Simulation summary

L12 Pd3Fe, ε_biax = +4.5% in the (110) plane, all other strains zero by OFR2 => average DOS within approximately ±0.2 eV of the Fermi level 0.848 states/eV per atom, mean Fermi speed 3.114 10⁵ m/s, DOS spin polarization near EF -47.71 %, largest local magnetic moment (spin contribution) 3.385 Bohr magnetons, strain energy 67.71 meV/atom, mean in-plane normal stress in the tension-positive convention 15.44 GPa; vs lab value: unstrained Pd3Fe (ordered AuCu3 type, Pm-3m): ordered moment 2.73 μB (for Fe)